DFT results

We ran MS2 on cubic PTO (P = 6 GPa) and found that its cell volume per atom is 11.8 Å³ per atom. As measured, PbTiO3 (P4mm) at ambient pressure has a volume of 12.67 Å³/atom (158 K, diffraction).
When ordered Zr₀.₅Ti₀.₅O₂ [C2/m] (+1.6% uniaxial deformation along [010]) is calculated with DFT (PBEsol), the cell volume per atom is 13.4 Å³ per atom.
We ran PET-OMat-S (machine-learned potential) on PbSiO3 [Pm-3m] and found that its cell volume per atom is 10.5 Å³ per atom. Experiment gives PbSiO3 (P2/c) a volume of 14.93 Å³/atom (diffraction).
We ran DFT (PBE) on CuAl [Pm-3m] and found that its cell volume per atom is 13.4 Å³ per atom. When CuAl (C2/m) is measured, the volume is 14.03 Å³/atom (diffraction).
When SnHfO₄ [F-43m] is calculated with DFT (PBE), the cell volume per atom is 30.5 Å³ per atom.
When SiO₂ (silica) [P4₁2₁2] (P = 4 GPa) is calculated with non-SCC DFTB (tight binding), the cell volume per atom is 10.9 Å³ per atom. In the lab, SiO2 (P41212) at ambient pressure shows a volume of 14.11 Å³/atom (10 K, diffraction).
When Zn₅S₂Se₂Te [R3m] is calculated with DFT (PBEsol), the cell volume per atom is 22.2 Å³ per atom.
When ordered Ga₀.₄Al₀.₆P [I-4m2] is calculated with SCAN, the cell volume per atom is 20.3 Å³ per atom.